First-principles data

1. ordered W₀.₅Mo₀.₅S₂ (P6̄m2), -1% uniaxial strain along [11-20]: PBE+D3(BJ) hole mass (harmonic mean over directions) 0.697 m_e, energy relative to the unstrained cell 1.361 meV/atom, uniaxial stress, positive in tension -2.395 GPa
2. MgZnW2O8 (P2): HSE computed smallest direct gap 4.349 eV
3. Sr₄Bi₂O (I4/mmm): MACE-MPA-0 (machine-learned potential) elastic constant C44 20.77 GPa, Poisson's ratio (Hill average) 0.236, longitudinal speed of sound in a polycrystal 3.580 km/s, transverse speed of sound in a polycrystal 2.105 km/s, elastic Debye temperature 218.8 K
4. Ga₅YN₆ (Cm): PET-OMat-S (machine-learned potential) volume 13 Å³/atom
5. MoSe₂, nanosheet, +0.75% biaxial strain in its plane: MS2 computed band gap 1.4 eV
6. Sc2InPAs2 (P-6m2): GGA-PBE density of states within about 0.2 eV of the Fermi level 0.253 states/eV per atom
7. B2 RbBr, +0.75% uniaxial strain along [110]: GW (G0W0 from PBE) computed band gap 6.5 eV; vs lab value: unstrained RbBr (Fm-3m): band gap 7.7 eV (single crystal)
8. Zn₃P₂ (Pn3̄m): HSE computed band gap 0.0 eV; vs lab value: Zn3P2 (tetragonal, P42/nmc): band gap 1.5 eV (direct)
9. WMoO6 (Cmm2), +1% uniaxial strain along [100]: GGA-PBE computed band gap 1.3 eV
10. Ir3Pd (Pm-3m), on the lattice of Ni3Pd: GGA-PBEsol bulk modulus 846 GPa
11. Ba2HgZnO4 (P4/mmm), +2% biaxial strain in the (001) plane: GGA-PBE lattice constant a 4.130 Å, lattice constant c 9.318 Å, density 6.317 g/cm³, mean distance to the nearest neighbour 2.212 Å, shortest distance from Hg to its first shell of neighbours 2.010 Å, longest distance from Hg to its first shell of neighbours 2.010 Å
12. InAgSe (P4/mmm), on the lattice of InNaSe: optB86b-vdW (remark: doubtful) density of states within about 0.2 eV of the Fermi level 0.364 states/eV per atom, mean Fermi velocity 6.107 10⁵ m/s
13. GeSi2O6 (C2), -1% biaxial strain in the (001) plane: GGA-PBEsol mean electron mass 0.52 m_e
14. ZrPdGeSi (Pm): GGA-PBEsol density of states within about 0.2 eV of the Fermi level 0.517 states/eV per atom
15. Hf₃ZrCN₃ (R3m), -0.5% uniaxial strain along [0001]: GGA-PBE density of states within about 0.2 eV of the Fermi level 0.290 states/eV per atom, energy relative to the unstrained cell 0.389 meV/atom, uniaxial stress, positive in tension -1.849 GPa
16. SnSi₁₁ (R3): r²SCAN energy of formation 0.1 eV/atom
17. InSbSeTe2, sheet: GGA-PBEsol mean distance to the nearest neighbour 2.877 Å, height between the outermost atoms 6.972 Å, lattice constant a 4.128 Å, mean distance from the In site to its 6 nearest neighbours 2.896 Å
18. Sr2Ca2Mn9O17 (C2): PBE+U volume 13 Å³/atom
19. TlNdTe2 (R-3m), on the lattice of CsNdTe2: r²SCAN net moment 0.8 μB/atom
20. HfZr₂TaSe₈ (C2/m), +1.2% shear strain between [001] and [010]: TPSS computed band gap 0.0 eV
21. BiVSe₄ (P6̄m2), +3% shear strain between [11-20] and [0001]: PBE+D3(BJ) density of states within about 0.2 eV of the Fermi level 0.530 states/eV per atom, spin polarisation near the Fermi level -8.64 %, largest spin moment on one atom 0.989 μB, energy relative to the unstrained cell -0.029 meV/atom, shear stress -0.027 GPa
22. WRu₃O₈ (P2/m), +3% biaxial strain in the (001) plane: PET-MAD-S 1.6 (machine-learned potential) volume 11 Å³/atom
23. BiSb₃Te₆ (R3m), +0.5% biaxial strain in the (0001) plane: LDA energy relative to the unstrained cell 0.352 meV/atom, mean in-plane stress, positive in tension 0.348 GPa
24. ordered CuIn₀.₅Al₀.₅O₂ (C2/m), -1.6% uniaxial strain along [010]: LDA volume 11 Å³/atom
25. AlBN2 (P-6m2), at 6 GPa: HSE06@PBE computed smallest direct gap 3.440 eV
26. RuNiSi₂ (P4/mmm): GGA-PBE energy of formation -0.4 eV/atom
27. Fe₅Co₄Pd (P4/mmm), -2% biaxial strain in the (001) plane: GGA-PBE volume 12 Å³/atom
28. ordered Sr₀.₅Ca₀.₅RuO₃ (Amm2), +0.8% uniaxial strain along [001]: GGA-PBEsol energy relative to the unstrained cell 0.254 meV/atom, uniaxial stress, positive in tension 1.280 GPa
29. DyNiSb (F4̄3m): PBE+U volume 22 Å³/atom; vs lab value: volume 20.92 Å³/atom (diffraction)
30. Ru2Mo (P-3m1): rSCAN computed band gap 0.0 eV
31. Cs2PbSnF6 (P4/mmm): LDA hole mass (harmonic mean over directions) 0.276 m_e
32. ScGa₂AlO₆ (R3), -3% biaxial strain in the (0001) plane: GW (G0W0 from PBE) computed smallest direct gap 6.701 eV